First-principles data

Q: What does HSE06 give for Ag3Ge (space group Pm-3m)?
A: The average volume per atom is 18 A^3/atom.

Task: estimate the r²SCAN result for TiRu2Sb (space group P4/mmm).
Answer: average volume per atom 15 A^3/atom

Q: What does MACE-MPA-0 (machine-learned potential) give for Cd2GeSe4 (space group I-42m) (+1.6% biaxial strain in the (001) plane)?
A: The average volume per atom is 30 A^3/atom.

Q: What does HSE06 give for Li2ZnPbO4 (space group I-42m)?
A: The average volume per atom is 12 A^3/atom.

Q: What does optB86b-vdW give for RuCo2Ag (space group P3m1) (at 3 GPa)?
A: The average volume per atom is 13 A^3/atom.

Q: What does r²SCAN give for HfTi2IrAu2Al3 (space group Amm2)?
A: The average volume per atom is 17 A^3/atom.

Task: estimate the r²SCAN result for Ga2AlN3 (space group P3m1) (+1.5% uniaxial strain along [0001]).
Answer: average volume per atom 11 A^3/atom

Task: estimate the HSE06 result for WAs2 (space group C2/m) (+2% uniaxial strain along [010]).
Answer: average volume per atom 17 A^3/atom

Task: estimate the N12 result for Zr4CO3 (space group P2/m).
Answer: average volume per atom 12 A^3/atom

Q: What does HISS give for LiPdAl2 (space group Fm-3m)?
A: The average volume per atom is 14 A^3/atom.
As measured, it has a volume of 13.81 Å³/atom (diffraction).

Q: What does rev-vdW-DF2 give for Ca2SCl2 (space group R-3m)?
A: The average volume per atom is 26 A^3/atom.

Task: estimate the MACE-MPA-0 (machine-learned potential) result for Mn3MoCo4 (space group I4/mmm).
Answer: average volume per atom 12 A^3/atom

Q: What does HSE12s give for Ta2V3Cr (space group R-3m)?
A: The average volume per atom is 14 A^3/atom.

Q: What does r²SCAN give for CaMg2Te3 (space group Immm)?
A: The average volume per atom is 28 A^3/atom.

Q: What does r²SCAN give for CaZn5Te6 (space group P3m1)?
A: The average volume per atom is 31 A^3/atom.

Task: estimate the r²SCAN result for Zr6AuGa (space group Pm-3).
Answer: average volume per atom 21 A^3/atom

Task: estimate the r²SCAN result for BiGaO3 (space group Pcca) (-2.4% uniaxial strain along [001]).
Answer: average volume per atom 14 A^3/atom

Task: estimate the HSE06+D3 result for NOClF4 (space group I4cm) (at 1.5 GPa).
Answer: average volume per atom 13 A^3/atom

Task: estimate the PET-OMat-S (machine-learned potential) result for In2PAs (space group P3m1).
Answer: average volume per atom 28 A^3/atom

Q: What does PET-OMAD-S (machine-learned potential) give for CuPt3Cd8 (space group Pm-3m)?
A: The average volume per atom is 21 A^3/atom.

Q: What does WC give for AuCaBi (space group F-43m)?
A: The average volume per atom is 27 A^3/atom.
Experimentally, AuCaBi (F-43m) has a volume of 26.80 Å³/atom (diffraction).

Task: estimate the MACE-MPA-0 (machine-learned potential) result for cobalt mononitride (space group F-43m) (at 6 GPa).
Answer: average volume per atom 9 A^3/atom

Task: estimate the PET-OMAD-S (machine-learned potential) result for InGa3Al2Sb6 (space group Cm).
Answer: average volume per atom 30 A^3/atom

Q: What does N12 give for MgMnAu3Sn (space group R3m) (remark: not the ground state)?
A: The average volume per atom is 19 A^3/atom.